First-principles data

r²SCAN gives Cd2HgTe3 (C2) a calculated largest energy gap near the Fermi level of 1.000 eV and a calculated E<sub>gap</sub> (HOMO-LUMO) of 1.000 eV.
HSE06 gives an aluminum-for-tin substitution (Al<sub>Sn</sub>) (next to 4 S and 2 Te) in monoclinic PtSn<sub>3</sub>S<sub>6</sub>Te<sub>2</sub> (Cm) (1/12 substitution) (remark: doubtful: it includes the strain energy of another functional's geometry) a substitution energy E<sub>sub</sub> of -0.99 eV.
WC predicts that a cadmium-for-aluminum substitution (Cd<sub>Al</sub>) in tetragonal Al<sub>4</sub>AuPt (P4/mmm) (1/16 substitution) has a density of electronic states g(E) within roughly 0.4 eV on either side of the Fermi level of 0.360 states/eV per atom.
HSE06 gives the (100) surface of monoclinic Cu<sub>5</sub>Au<sub>2</sub>Pd<sub>4</sub> (C2/m) (6.4 Å slab) (remark: doubtful: it includes the strain energy of another functional's geometry) a specific surface energy of 1.48 J m⁻².
LDA gives a neutral platinum monovacancy (V<sub>Pt</sub>) (site 1 of 3) in tetragonal AgPt<sub>5</sub> (P4/mmm) (24-atom host supercell) a density of electronic states g(E) within roughly 0.4 eV on either side of the Fermi level of 1.113 states/eV per atom.
AM05 gives the (10-10) surface of Sr2Ag3In6 (P-62m) (14.6 Å film) (remark: doubtful) a density of electronic states g(E) within roughly 0.2 eV on either side of the Fermi level of 0.353 states/eV per atom.
r²SCAN predicts that an indium-for-aluminum substitution (In<sub>Al</sub>) in Heusler AlCu<sub>2</sub>Ti (1/8 substitution) has a substitution energy E<sub>sub</sub> of 0.74 eV.
r²SCAN gives the (001) surface of orthorhombic perovskite NbSrO<sub>3</sub> (5.7 Å slab) an average nearest-neighbor distance of 2.036 Å, a film thickness t from the outermost nuclear positions of 4.795 Å and a minimum interatomic distance of 1.834 Å.
HLE17 predicts that an atomically thin sheet of rhombohedral Bi<sub>2</sub>Se<sub>2</sub>Te (R3m) (1-layer-thick film) (remark: doubtful) has an ionization potential of 6.77 eV.
In experiments on undoped SnCdO3 (Pnma), the band gap is 3.0 eV (powder). PBE0 predicts that a selenium-for-oxygen substitution (Se<sub>O</sub>) (3-fold site) in perovskite SnCdO<sub>3</sub> (dopant: Se, 4.17%) has a calculated largest energy gap near the Fermi level of 2.338 eV and a calculated E<sub>gap</sub> (HOMO-LUMO) of 2.338 eV.
SevenNet-0+D3(BJ) (machine-learned potential) gives a beryllium-for-magnesium substitution (Be<sub>Mg</sub>) in geikielite (TiMgO<sub>3</sub>) (R-3) (1/8 substitution) a substitution energy E<sub>sub</sub> of 1.40 eV.
HSEsol predicts that the (010) surface of monoclinic BeK<sub>2</sub>O<sub>2</sub> (P2<sub>1</sub>/c) (8.6 Å slab) has an E<sub>vac</sub> − E<sub>CBM</sub> of 1.14 eV.
HSE06 predicts that tetragonal SnIn<sub>2</sub>ZnSb<sub>4</sub> (I-42m) has a calculated energy gap of 0.31 eV.
LDA gives a nitrogen-for-carbon substitution (N<sub>C</sub>) in orthorhombic GeSiCSn (I2<sub>1</sub>2<sub>1</sub>2<sub>1</sub>) (1/8 substitution) (remark: doubtful: it includes the strain energy of another functional's geometry) a substitution energy E<sub>sub</sub> of -1.28 eV.
r2SCAN+SOC predicts that orthorhombic Mo<sub>8</sub>TaTi<sub>3</sub> (Immm) has a density of electronic states g(E) within roughly 0.4 eV on either side of the Fermi level of 0.738 states/eV per atom.
optPBE-vdW predicts that layered perovskite potassium tetrafluorozincate has a calculated largest energy gap near the Fermi level of 4.388 eV and a calculated E<sub>gap</sub> (HOMO-LUMO) of 4.388 eV.
Experimentally, Ti0.6Nb0.4 (alloy, Im-3m) has a Debye temperature of 224 K (calorimetric, read from smoothed curve through measured alloy data). PBEsol gives Ti3Nb2 (I4/mmm) a C<sub>33</sub> of 194.4 GPa, a C<sub>44</sub> of 15.18 GPa, a polycrystalline Poisson's ratio ν (Hill average) of 0.415, a longitudinal acoustic velocity (polycrystalline average) of 5.120 km s⁻¹, an isotropic aggregate V<sub>S</sub> of 1.954 km s⁻¹ and a Debye temperature from elastic constants of 257.6 K.
PBEsol gives Au substituting for Ge in Cu2Sb-type MnAlGe (P4/nmm) (1 in 8) a density of electronic states g(E) within roughly 0.4 eV on either side of the Fermi level of 0.438 states/eV per atom, a spin polarization near the Fermi level of -20.02 %, a total magnetic moment per cell of 14.89 μB and a maximum atom-resolved spin moment of 1.983 μB.
HSE06 predicts that a film, in (10-11) orientation, of HfRb<sub>2</sub>Cl<sub>6</sub> (around 12 Å thick, {111} surface in the parent cubic setting, substitutional Cs on the outermost Rb sites) has a calculated energy gap of 5.59 eV.
rev-vdW-DF2 gives a titanium-for-zirconium substitution (Ti<sub>Zr</sub>) in 1T-ZrTe<sub>2</sub> (P-3m1) (1/9 substitution) a substitution energy E<sub>sub</sub> of 0.65 eV.
PBEsol predicts that the (100) surface of tetragonal MoNaKO<sub>2</sub>F<sub>4</sub> (P4/nmm) (9.0 Å slab) has an ionization potential of 6.76 eV.
HSEsol gives an atomically thin sheet of rhombohedral CaGe<sub>2</sub>As<sub>2</sub> (R-3m) (2-layer slab) an ionization potential of 3.97 eV.
r2SCAN+SOC gives Ni substituting for Pd (site 2 of 5) in PtPd12Sn3 (P4/mmm) (1 in 24) a calculated E<sub>gap</sub> (HOMO-LUMO) of 0.000 eV.
evGW0@r2SCAN predicts that orthorhombic MgB<sub>4</sub> (Pnma) has a calculated largest energy gap near the Fermi level of 0.728 eV and a calculated E<sub>gap</sub> (HOMO-LUMO) of 0.728 eV.